First-principles data

1. monoclinic ordered Sn$_{0.5}$Ge$_{0.5}$SSe in No. 10: HSE06@PBE computed band-gap energy 0.83 eV
2. monoclinic TiRuO$_3$ in No. 9: r2SCANh computed band-gap energy 1.66 eV
3. ZrPtSe4, sheet: hybrid DFT (HSE06) computed band-gap energy 0.69 eV
4. Bi$_2$Sb$_4$Se$_6$Te$_3$, atomically thin sheet: PBE0@PBE computed band-gap energy 1.70 eV
5. ordered Sn$_{0.25}$Ge$_{0.75}$Se, atomically thin sheet, biaxially strained in plane by +0.8%: rSCAN (remark: doubtful: it relaxed to a cell whose proportions differ from the given one's by over 8%) computed band-gap energy 1.68 eV
6. Ni6HgSn in R-3m: DFT (PBEsol) computed band-gap energy 0.00 eV
7. tetragonal ordered Sr$_{0.5}$Ba$_{0.5}$HfO$_3$ in No. 123: DFT (PBEsol) computed band-gap energy 3.62 eV
8. orthorhombic ordered Hg$_{0.5}$Cd$_{0.5}$Se$_{0.5}$Te$_{0.5}$ in No. 25, ε$_{biax}$ = -1.5% in the (010) plane: hybrid DFT (HSE06) computed band-gap energy 0.51 eV
9. cubic CdPdAl$_2$ in No. 225: DFT (PBEsol) computed band-gap energy 0.00 eV
10. trigonal LuF$_3$ in No. 164, external pressure of 4 GPa: GW (G0W0 from PBE) (remark: doubtful) computed band-gap energy 7.18 eV
11. rhombohedral ordered SnSi$_{2.5}$Ge$_{2.5}$C in No. 160: DFT (PBE) computed band-gap energy 0.00 eV
12. ordered MoS$_{0.5}$Se$_{1.5}$, atomically thin sheet, biaxially strained in plane by -1.6%: DFT (r2SCAN) computed band-gap energy 1.72 eV
13. antifluorite Li$_2$S in No. 225: HSE06@PBE computed band-gap energy 4.34 eV
14. rhombohedral ordered FeGe$_{0.25}$Si$_{0.75}$ in No. 146, +3% equibiaxial strain in (0001), other strain components zero: DFT (PBE) computed band-gap energy 0.00 eV
15. vacancy-ordered double perovskite Cs2SnCl6 in Fm-3m: DFT (PBE) computed band-gap energy 2.67 eV; vs experimental value: band gap = 3.9 eV (vacancy-ordered double perovskite)
16. trigonal Ni$_2$Al in No. 164, ε$_{biax}$ = +1% in the (11$\bar{2}$0) plane: vdW-DF-C09 computed band-gap energy 0.00 eV
17. PbSeO$_3$, atomically thin sheet: HSE06@PBE computed band-gap energy 2.06 eV
18. rhombohedral Li$_7$SbO$_6$ in No. 146, +3.6% shear, axes [1$\bar{1}$00] and [11$\bar{2}$0]: DFT (LDA) computed band-gap energy 3.63 eV
19. orthorhombic ordered Ge$_{0.25}$Si$_{0.75}$ in No. 31: GW (G0W0 from PBE) computed band-gap energy 1.00 eV
20. Zn2SnSiO6 in R3: PBE0@PBE computed band-gap energy 5.03 eV
21. ZrSnTe4 in Cmmm: hybrid DFT (HSE06) computed band-gap energy 0.00 eV
22. MnFeCo6 in Fm-3m: DFT (PBE) computed band-gap energy 0.00 eV
23. trigonal CoNi$_5$O$_6$ in No. 164, ε$_{biax}$ = +1.2% in the (0001) plane: AM05 computed band-gap energy 0.00 eV
24. h-ScN in No. 194: GW (G0W0 from PBE) computed band-gap energy 1.46 eV; vs experimental value: ScN (rock salt, Fm-3m): band gap = 1.2 eV (ARPES)